Calculated properties

Al1 Ga10 Hf4 Zn1 (space group P4mm); r²SCAN; absolute value of the nuclear quadrupole coupling constant of aluminum: 12.5 MHz; highest Al NQR frequency: 3.75 MHz
Ga10 Ru3 Yb2 (space group P4/mbm); r²SCAN; electronic density of states N(EF) with SO coupling: 1.00 per eV per atom
La3Au4In2 (space group C2/m); r²SCAN; free-carrier plasma energy without interband screening: 3.46 eV; smallest principal Drude plasma energy ħω_p: 3.04 eV; energy of the lowest-lying plasmon: 11.87 eV; Q_LSP (−ε′/ε″) at 633 nm: 0.37; solar absorptance αs (opaque): 40 %; visible light transmittance of a 10 nm film: 33 %
Cu1 Ni1 Sc1 Si2 (space group I-4m2); r²SCAN; average Bader volume of Sc: 11.1 Å^3; average Bader volume of Ni: 13.8 Å^3; average Bader volume of Cu: 13.2 Å^3; average Bader volume of Si: 16.1 Å^3
SrW4O12 (space group Im-3m); r2SCAN+U (remark: One compound that might be among its lowest competing phases, W8O21 (from the Materials Project, space group Pbam, with 116 atoms in its primitive cell), went uncalculated, so the energy above the hull may be too low); energy above the convex hull: 32 meV/atom
Rh6BSb2 (space group C2/m); r²SCAN; volume: 14.5 Å³ per atom
Au2 Ba2 In1 (space group P4/mbm); r²SCAN; mean atoms-in-molecules (AIM) charge on Ba: 1.25 e; mean atoms-in-molecules (AIM) charge on Au: -1.04 e; mean atoms-in-molecules (AIM) charge on In: -0.42 e
C1 La5 Sn3 (space group P6_3/mcm); r²SCAN; volume: 30.6 Å³ per atom
Al1 F6 Ga1 Zn1 (space group P312); r²SCAN; average Bader volume of Zn: 8.9 Å^3; average Bader volume of Ga: 23.7 Å^3; average Bader volume of Al: 3.0 Å^3; average Bader volume of F: 15.1 Å^3
SrMnSbO6 (space group P312); r2SCAN+U; Vzz at the O nucleus: 6.38 ×10²¹ V/m²; quadrupole asymmetry parameter for oxygen: 0.63; absolute value of the nuclear quadrupole coupling constant of oxygen: 3.95 MHz; highest O NQR frequency: 1.11 MHz
Br2 Np1 O2 (space group I4/mmm); r2SCAN+rVV10; 11 component of the elastic stiffness tensor in Voigt notation: 234 GPa; 12 component of the elastic stiffness tensor in Voigt notation: 17.0 GPa; 13 component of the elastic stiffness tensor in Voigt notation: 6.2 GPa; 33 component of the elastic stiffness tensor in Voigt notation: 23.9 GPa; 44 component of the elastic stiffness tensor in Voigt notation: 8.8 GPa; 66 component of the elastic stiffness tensor in Voigt notation: 15.9 GPa
platinum monobromide (PtBr) (space group R-3m); r²SCAN; Eg (r2SCAN, no SOC): 0.80 eV